DFT results

(2-1-13) CdPoO3 surface [No. 148] | r2SCAN | surface energy 0.6 J m-2
Be2GaSi2N5 [No. 9], H_i defect | LAK (remark: in a cell of 40 atoms) | binding energy for single-H insertion -3.49 eV | volume change on inserting one H atom 2.6 Å^3
Sr3Ir2O7 [No. 13] | HSE06 | theoretical band gap 1.3 eV; vs experimental value: Sr3Ir2O7 (tetragonal Ruddlesden-Popper n=2, Ccce): band gap 0.13 eV (quoted earlier experiment)
gamma-Sn3N4, H_i defect | r2SCAN | binding energy for single-H insertion -1.28 eV | volume change on inserting one H atom 10.5 Å^3 | change in total magnetization of the cell upon insertion of one H atom 0.00 Bohr magnetons
Ba2CaH2O2 [I4/mmm] | HSE06 | net spin moment 0.0 μB per atom
LuIn3O6 [P1] | r2SCAN | volume per atom 13 A^3/atom
Ba8CaAl12GeO24 [No. 221] | r2SCAN | net spin moment 0.0 μB per atom
ordered K0.25Na0.75PtAsS2 [No. 1] | r2SCAN | m*_DOS,e 1.43 m₀ | valence-band DOS effective mass 1.83 m₀ | average effective mass of holes with the r²SCAN functional 1.23 m₀ | minimum CB to CB+1 separation ΔE_min around the CBM 0.04 eV | minimum directional electron effective mass 0.47 m₀ | m*e along the heaviest axis 1.36 m₀
NaSnP [No. 156] | r2SCAN+rVV10 | theoretical band gap 0.9 eV; vs experimental value: NaSnP (P63mc): band gap 0.95 eV (powder, diffuse reflectance)
SrCuAs [P63/mmc] | r2SCAN | B0 64 GPa
Ag2HgGeSe3S [No. 8] | HSE06+D3 | theoretical band gap 0.8 eV
(1 0 1) Si3O6S surface [No. 4] | r2SCAN (remark: may be polar) | surface energy 1.3 J m-2
KLa2SbTe2 [No. 164] | r2SCAN+rVV10 | modulus of rigidity 21 GPa | E-modulus 53 GPa
KYSiS4 [No. 4] | a calculation of Ce³⁺'s light (PBEsol ΔSCF and a learned potential's force constants) | width per band of the emission doublet of trivalent cerium at 300 K 226 meV
(1 1 1) UW23N48 surface [No. 21] | r2SCAN (remark: may be polar) | surface energy 1.5 J m-2
CuNbF8 [No. 65] | r2SCAN+rVV10 | maximum local magnetic moment 1.08 Bohr magnetons | Js 0.19 T